Computed values

With PET-OMat-S (machine-learned potential), we obtain for Ti₄MgC₂P (P6̄m2) a single-crystal elastic constant C44 of 42.45 GPa and a Poisson's ratio (Hill) of 0.266.
Calculations on BaWS₄ (I4₁/amd) with PBEsol yield a single-crystal elastic constant C44 of 6.84 GPa.
With MACE-MPA-0 (machine-learned potential), we obtain for LaTiAs2 (R-3m) a single-crystal elastic constant C44 of 63.54 GPa, a Poisson's ratio (Hill) of 0.268, a longitudinal wave velocity of the polycrystalline aggregate of 4.817 km s⁻¹, a S-wave velocity of the polycrystalline material of 2.712 km s⁻¹ and a Debye temperature (elastic) of 317.7 K.
With PBEsol, we obtain for AgCu₂Sn₄ (R3̄m) a single-crystal elastic constant C44 of 31.58 GPa, a Poisson's ratio (Hill) of 0.355, a longitudinal wave velocity of the polycrystalline aggregate of 3.740 km s⁻¹, a S-wave velocity of the polycrystalline material of 1.772 km s⁻¹ and a Debye temperature (elastic) of 215.6 K.
Calculations on Hf2Ti2Al3 (P6/mmm) with PET-OMat-S (machine-learned potential) yield a single-crystal elastic constant C44 of 78.61 GPa, a Poisson's ratio (Hill) of 0.226, a longitudinal wave velocity of the polycrystalline aggregate of 5.420 km s⁻¹, a S-wave velocity of the polycrystalline material of 3.227 km s⁻¹ and a Debye temperature (elastic) of 407.6 K.
With PET-MAD-S 1.6 (machine-learned potential), we obtain for Cs₂KBr₃ (P3̄m1) a single-crystal elastic constant C44 of 10.51 GPa, a Poisson's ratio (Hill) of 0.273, a longitudinal wave velocity of the polycrystalline aggregate of 2.434 km s⁻¹, a S-wave velocity of the polycrystalline material of 1.360 km s⁻¹ and a Debye temperature (elastic) of 127.5 K.
Calculations on Cs2PuBr6 (P-3m1) with PBEsol yield a single-crystal elastic constant C44 of 2.80 GPa, a Γ-point frequency of the computational cell's topmost phonon branch of 186.4 cm⁻¹, a largest on-site spin moment of 4.145 μB, a Poisson's ratio (Hill) of 0.308, a longitudinal wave velocity of the polycrystalline aggregate of 1.915 km s⁻¹ and a S-wave velocity of the polycrystalline material of 1.009 km s⁻¹.
Calculations on LiKPdH₂ (I4mm) with PET-OMAD-S (machine-learned potential) yield a single-crystal elastic constant C44 of 1.17 GPa and a Poisson's ratio (Hill) of 0.362.
With PET-OMat-S (machine-learned potential), we obtain for Hg2ZnSe2Te (I-4m2) a single-crystal elastic constant C44 of 21.19 GPa, a Poisson's ratio (Hill) of 0.332, a longitudinal wave velocity of the polycrystalline aggregate of 3.036 km s⁻¹, a S-wave velocity of the polycrystalline material of 1.523 km s⁻¹ and a Debye temperature (elastic) of 163.4 K.
With PET-MAD-S 1.6 (machine-learned potential), we obtain for Sc₂InAlN₄ (R3̄m) a single-crystal elastic constant C44 of 117.5 GPa, a Poisson's ratio (Hill) of 0.244, a longitudinal wave velocity of the polycrystalline aggregate of 8.381 km s⁻¹, a S-wave velocity of the polycrystalline material of 4.877 km s⁻¹ and a Debye temperature (elastic) of 727.4 K.
With PET-OMat-S (machine-learned potential), we obtain for Zr₃Al₃Si₂C₄ (P3̄m1) a single-crystal elastic constant C44 of 21.41 GPa, a Poisson's ratio (Hill) of 0.341, a longitudinal wave velocity of the polycrystalline aggregate of 6.724 km s⁻¹, a S-wave velocity of the polycrystalline material of 3.303 km s⁻¹ and a Debye temperature (elastic) of 460.9 K.
Calculations on In₄AlAs₄Sb (R3m) with PET-MAD-S 1.6+D3(BJ) (machine-learned potential) yield a single-crystal elastic constant C44 of 21.02 GPa, a Poisson's ratio (Hill) of 0.312, an estimated Vickers hardness (empirical correlation) of 3.645 GPa, a longitudinal wave velocity of the polycrystalline aggregate of 4.061 km s⁻¹, a S-wave velocity of the polycrystalline material of 2.124 km s⁻¹ and a Debye temperature (elastic) of 232.5 K.
Calculations on W₅Ti₃ (P4̄m2) with EAM (force field) yield a single-crystal elastic constant C44 of 84.91 GPa, a Poisson's ratio (Hill) of 0.296, a longitudinal wave velocity of the polycrystalline aggregate of 5.378 km s⁻¹, a S-wave velocity of the polycrystalline material of 2.893 km s⁻¹ and a Debye temperature (elastic) of 375.1 K.
Calculations on InGa₂Al₂P₅ (I4̄m2) with GFN1-xTB (tight binding) yield a single-crystal elastic constant C44 of 45.98 GPa, a Poisson's ratio (Hill) of 0.286, an estimated Vickers hardness (empirical correlation) of 5.385 GPa, a longitudinal wave velocity of the polycrystalline aggregate of 5.917 km s⁻¹, a S-wave velocity of the polycrystalline material of 3.241 km s⁻¹ and a Debye temperature (elastic) of 380.3 K.
With SevenNet-0 (machine-learned potential), we obtain for CuFe₂IO₆ (R3) (remark: doubtful: the cell is unstable against strain in DFT) a single-crystal elastic constant C44 of 35.98 GPa, a Poisson's ratio (Hill) of 0.337, a longitudinal wave velocity of the polycrystalline aggregate of 4.742 km s⁻¹, a S-wave velocity of the polycrystalline material of 2.351 km s⁻¹ and a Debye temperature (elastic) of 347.4 K.
Calculations on FrNa2AsTe4 (I-42m) with PET-MAD-S 1.6 (machine-learned potential) yield a single-crystal elastic constant C44 of 3.07 GPa, a Poisson's ratio (Hill) of 0.368, a longitudinal wave velocity of the polycrystalline aggregate of 2.321 km s⁻¹, a S-wave velocity of the polycrystalline material of 1.062 km s⁻¹ and a Debye temperature (elastic) of 103.5 K.
With PBEsol, we obtain for defect chalcopyrite magnesium gallium selenide a single-crystal elastic constant C44 of 29.74 GPa, a Γ-point frequency of the computational cell's topmost phonon branch of 282.0 cm⁻¹, a Poisson's ratio (Hill) of 0.272, a longitudinal wave velocity of the polycrystalline aggregate of 3.659 km s⁻¹, a S-wave velocity of the polycrystalline material of 2.047 km s⁻¹ and a Debye temperature (elastic) of 232.2 K.
Calculations on ilmenite-type magnesium metasilicate with PET-OMAD-S (machine-learned potential) yield a single-crystal elastic constant C44 of 103.3 GPa, a Poisson's ratio (Hill) of 0.238, a longitudinal wave velocity of the polycrystalline aggregate of 9.816 km s⁻¹, a S-wave velocity of the polycrystalline material of 5.754 km s⁻¹ and a Debye temperature (elastic) of 918.3 K. In the lab, MgSiO3 (R-3) shows a C44 of 104 GPa (single crystal, Brillouin spectroscopy at room conditions), a Poisson's ratio of 0.24 (akimotoite), a longitudinal speed of sound of 10.01 km/s (Brillouin scattering), a transverse speed of sound of 5.84 km/s (Brillouin scattering) and a Debye temperature of 943 K (ilmenite, from elastic constants, from room-temperature mean sound velocity).
With PET-OMAD-S (machine-learned potential), we obtain for Pb2GeSn (P3m1) a single-crystal elastic constant C44 of 11.66 GPa, a Poisson's ratio (Hill) of 0.335, a longitudinal wave velocity of the polycrystalline aggregate of 2.748 km s⁻¹, a S-wave velocity of the polycrystalline material of 1.369 km s⁻¹ and a Debye temperature (elastic) of 140.1 K.
With PBEsol, we obtain for MgHfRuRh (F4̄3m) a single-crystal elastic constant C44 of 80.30 GPa, a Drude plasma energy ħω_p averaged over directions of 5.566 eV, a ρ × λ (directional average) of 9.367 10⁻¹⁶ Ω m², a Poisson's ratio (Hill) of 0.298, a longitudinal wave velocity of the polycrystalline aggregate of 5.093 km s⁻¹ and a S-wave velocity of the polycrystalline material of 2.731 km s⁻¹.
Calculations on YAl (Pm3̄m) with r²SCAN yield a single-crystal elastic constant C44 of 71.70 GPa, a Poisson's ratio (Hill) of 0.253, a longitudinal wave velocity of the polycrystalline aggregate of 5.406 km s⁻¹, a S-wave velocity of the polycrystalline material of 3.108 km s⁻¹ and a Debye temperature (elastic) of 359.4 K.
Calculations on Ge₃C (R3̄m) with PET-OMat-S (machine-learned potential) yield a single-crystal elastic constant C44 of 48.19 GPa, a Poisson's ratio (Hill) of 0.253, an estimated Vickers hardness (empirical correlation) of 7.292 GPa, a longitudinal wave velocity of the polycrystalline aggregate of 5.203 km s⁻¹, a S-wave velocity of the polycrystalline material of 2.991 km s⁻¹ and a Debye temperature (elastic) of 379.6 K.
Calculations on CaRh2GaGe (I4mm) with PET-OMat-S (machine-learned potential) yield a single-crystal elastic constant C44 of 40.83 GPa, a Poisson's ratio (Hill) of 0.298, a longitudinal wave velocity of the polycrystalline aggregate of 4.681 km s⁻¹, a S-wave velocity of the polycrystalline material of 2.510 km s⁻¹ and a Debye temperature (elastic) of 315.5 K.
Calculations on CaCu4Zn2 (I4/mmm) with MACE-MPA-0 (machine-learned potential) yield a single-crystal elastic constant C44 of 26.88 GPa, a Poisson's ratio (Hill) of 0.312, a longitudinal wave velocity of the polycrystalline aggregate of 4.312 km s⁻¹, a S-wave velocity of the polycrystalline material of 2.252 km s⁻¹ and a Debye temperature (elastic) of 302.4 K.
With PET-OMat-S (machine-learned potential), we obtain for Sc4TiNbIn6 (I4/mmm) a single-crystal elastic constant C44 of 63.93 GPa, a Poisson's ratio (Hill) of 0.260, a longitudinal wave velocity of the polycrystalline aggregate of 4.654 km s⁻¹, a S-wave velocity of the polycrystalline material of 2.651 km s⁻¹ and a Debye temperature (elastic) of 316.3 K.
With MACE-MPA-0 (machine-learned potential), we obtain for Pd₃In₂Ge (P6/mmm) a single-crystal elastic constant C44 of 30.06 GPa, a Poisson's ratio (Hill) of 0.331, a longitudinal wave velocity of the polycrystalline aggregate of 4.101 km s⁻¹, a S-wave velocity of the polycrystalline material of 2.063 km s⁻¹ and a Debye temperature (elastic) of 252.5 K.
With PET-OMat-S (machine-learned potential), we obtain for LaCu2Ga3 (P6/mmm) a single-crystal elastic constant C44 of 55.31 GPa, a Poisson's ratio (Hill) of 0.250, a longitudinal wave velocity of the polycrystalline aggregate of 4.468 km s⁻¹, a S-wave velocity of the polycrystalline material of 2.580 km s⁻¹ and a Debye temperature (elastic) of 327.3 K.
Calculations on half-Heusler HfRhBi with LDA yield a single-crystal elastic constant C44 of 57.42 GPa, a Poisson's ratio (Hill) of 0.328, a longitudinal wave velocity of the polycrystalline aggregate of 4.184 km s⁻¹, a S-wave velocity of the polycrystalline material of 2.117 km s⁻¹ and a Debye temperature (elastic) of 256.7 K.
With PET-OMat-S (machine-learned potential), we obtain for Au₄Ag (I4/mmm) a single-crystal elastic constant C44 of 16.64 GPa, a Poisson's ratio (Hill) of 0.451, a longitudinal wave velocity of the polycrystalline aggregate of 2.894 km s⁻¹, a S-wave velocity of the polycrystalline material of 0.863 km s⁻¹ and a Debye temperature (elastic) of 111.9 K.
With PBEsol, we obtain for LiPtIn₂ (Fm3̄m) a single-crystal elastic constant C44 of 62.42 GPa, a Poisson's ratio (Hill) of 0.341, a longitudinal wave velocity of the polycrystalline aggregate of 3.759 km s⁻¹, a S-wave velocity of the polycrystalline material of 1.847 km s⁻¹ and a Debye temperature (elastic) of 239.0 K.
With PET-OMAD-S (machine-learned potential), we obtain for w-aluminum nitride a single-crystal elastic constant C44 of 104.2 GPa, a Poisson's ratio (Hill) of 0.248, a longitudinal wave velocity of the polycrystalline aggregate of 10.36 km s⁻¹, a S-wave velocity of the polycrystalline material of 6.000 km s⁻¹ and a Debye temperature (elastic) of 906.4 K. Experiment gives it a C44 of 118 GPa, a Poisson's ratio of 0.25 (hexagonal, ceramic), a longitudinal speed of sound of 10.4 km/s, a transverse speed of sound of 6.27 km/s (typical polycrystalline ceramic, density 3.23 g/cm3) and a Debye temperature of 950 K.
With PET-OMAD-S (machine-learned potential), we obtain for Ta₂WMoC₄ (P3m1) a single-crystal elastic constant C44 of 185.0 GPa, a Poisson's ratio (Hill) of 0.253, a longitudinal wave velocity of the polycrystalline aggregate of 6.519 km s⁻¹, a S-wave velocity of the polycrystalline material of 3.746 km s⁻¹ and a Debye temperature (elastic) of 560.4 K.